| Formula | Symmetry | Case | Theory | Workfunction [eV] | experiment |
|---|---|---|---|---|---|
| 1T-platinum ditelluride(11-20) surface | - | thickness t = 4.1 Å | PBE | 4.22 | PtTe2 (1T, P-3m1): work function 4.65 eV (single crystal, (001) face, ultraviolet photoelectron spectroscopy) |
| marcasite-type RuSb2 | Pnnm | (100) surface, 6.0 Å film | PBE | 4.46 | - |
| rhombohedral Sr2N (strontium subnitride) | R-3m, #166 | (11-20) face, thickness t = 5.7 Å | LDA | 1.11 | - |
| HfSi2 (hafnium disilicide) | - | (001) thin film, ca. 9 Å thick | PBEsol | 4.39 | - |
| orthorhombic PtNiSi2(010) surface | Pmc21, #26 | thickness t = 17.3 Å | PBE | 4.68 | - |
| orthorhombic ordered Zr0.5Ti0.5Si2(010) surface | Amm2, #38 | thickness t = 5.4 Å | r²SCAN | 4.43 | - |
| EuGe2-type barium disilicide(11-20) surface | - | thickness t = 8.2 Å | PBE | 3.07 | - |
| hexagonal Laves phase CaMg2(10-10) surface | - | thickness t = 5.4 Å | PBE | 2.87 | - |
| tetragonal ordered Hf0.25Ti0.75(110) surface | P4/mmm, #123 | thickness t = 4.2 Å | LDA | 3.59 | - |
| orthorhombic CrNb2CN2(001) surface | Immm, #71 | thickness t = 18.4 Å | PBE | 3.11 | - |
| tetragonal IrPd2NiGe2(001) surface | P-4m2, #115 | thickness t = 6.4 Å | PBE | 4.62 | - |
| cubic K2MoCl6 (potassium hexachloromolybdate(IV)) | Fm-3m, #225 | (111) face, thickness t = 11.2 Å | revPBE | 5.02 | - |
| orthorhombic ordered Hf0.5Ti0.5Si2(010) surface | Amm2, #38 | thickness t = 5.4 Å | PBEsol | 4.55 | - |
| orthorhombic ScCoSi(010) surface | Pnma, #62 | thickness t = 5.9 Å | PBEsol | 4.12 | - |
| hexagonal ordered Sn0.5Ge0.5(11-20) surface | P63/mmc, #194 | thickness t = 9.7 Å | r²SCAN+SOC | 4.46 | - |
| IrCo2Ni | - | (100) film, about 10 Å thick ({100} on the underlying tetragonal axes), with Al for the outermost Co | PBE | 4.58 | - |
| LiOH (lithium hydroxide) | - | neutral V_Li defect in a sheet, periodic cell with 24 atoms | r²SCAN | 5.18 | - |
| body-centered cubic gold(110) surface | - | thickness t = 9.2 Å | r²SCAN | 5.13 | Au (fcc, Fm-3m): work function 5.2 eV (single crystal, (110) face) |
| tetragonal NbH (niobium monohydride) | I4/mmm, #139 | (001) face, thickness t = 11.8 Å | PBE | 3.67 | - |
| tetragonal Sc2Ni2Sn(100) surface | P4/mbm, #127 | thickness t = 3.6 Å | PBE | 3.29 | - |
| LuH2 (lutetium dihydride) | - | (111) thin film, thickness ≈ 14 Å, Br substituted for the outermost H | r²SCAN+D3(BJ) | 3.77 | - |
| trigonal tellurium(0001) surface | P3121, #152 | thickness t = 8.0 Å | PBEsol+D3 | 4.91 | Te (A8, P3121): work function 4.73 eV (thermionic) |
| orthorhombic RuPdGe2(010) surface | Pmn21, #31 | thickness t = 5.8 Å | HSE03 | 4.92 | - |
| trigonal InTiAs2(11-20) surface | P3m1, #156 | thickness t = 4.2 Å | PBEsol | 4.87 | - |